At the DFT-PBEsol level, AlGa3N4 (space group Amm2) shows a mean atomic volume of 11.1 A^3/atom.
According to SevenNet-0 (machine-learned potential), Ni1 Rh1 (space group No. 187) has a mean atomic volume of 12.7 A^3/atom.
At the PBE+D3 level, NaLiS (space group F-43m) shows a mean atomic volume of 19.1 A^3/atom.
At the PET-OMat-S (machine-learned potential) level, Al2 As1 P1 (space group No. 115) shows a mean atomic volume of 22.2 A^3/atom.
According to GFN1-xTB (tight binding), S2 Zr1 (space group No. 14) has a mean atomic volume of 21.1 A^3/atom.
At the LAK level, zinc-blende BeSe (space group No. 216) shows a mean atomic volume of 17.6 A^3/atom.
According to PET-OMat-S (machine-learned potential), Co1 Ge1 Ni1 Si1 (space group No. 4) has a mean atomic volume of 12.0 A^3/atom.
At the PET-OMat-S (machine-learned potential) level, Ge2 Si2 Ti1 Zr1 (space group No. 5) shows a mean atomic volume of 16.5 A^3/atom.
According to DFT-PBEsol, zinc-blende InP has a mean atomic volume of 25.3 A^3/atom. When InP (F-43m) is measured, the volume is 25.27 Å³/atom (diffraction).
According to PBE+D3, Bi1 Na1 (space group No. 123) has a mean atomic volume of 27.8 A^3/atom.
At the DFT-PBEsol level, Li16Ta2P8O (space group R-3) shows a mean atomic volume of 15.7 A^3/atom.
According to DFT-PBEsol, C1 Si4 (space group No. 160) has a mean atomic volume of 15.7 A^3/atom.
According to MACE-MPA-0+D3(BJ) (machine-learned potential), C1 Mg2 O1 Sr1 (space group No. 156) has a mean atomic volume of 15.1 A^3/atom.
According to DFT-PBE, TiO2-II (space group Pbcn) has a mean atomic volume of 10.5 A^3/atom. Measurements on TiO2 (P42/mnm) find a volume of 10.39 Å³/atom (diffraction).
According to DFT-PBEsol, Au2 Bi2 In1 Sn1 (space group No. 160) has a mean atomic volume of 26.2 A^3/atom.
At the PET-OMat-S (machine-learned potential) level, Co1 Ni1 Pd1 (space group No. 156) shows a mean atomic volume of 12.5 A^3/atom.